Simulation summary

HLE17 run on orthorhombic Ba2SiO4 (space group Pnma) finished: calculated maximum gap around the Fermi energy = 5.795 eV, calculated energy separation between the highest filled and lowest empty states = 5.795 eV
HISS run on ZnMn2SnO6 (space group R3) (remark: doubtful) finished: calculated maximum gap around the Fermi energy = 1.662 eV
HISS run on wolframite-type gallium tantalate finished: calculated maximum gap around the Fermi energy = 6.136 eV, calculated energy separation between the highest filled and lowest empty states = 6.136 eV [experimental value: band gap 4.61 eV (powder, diffuse reflectance)]
HSE run on CuYO₃ (space group Pnma, orthorhombic) finished: calculated maximum gap around the Fermi energy = 1.646 eV, calculated energy separation between the highest filled and lowest empty states = 1.646 eV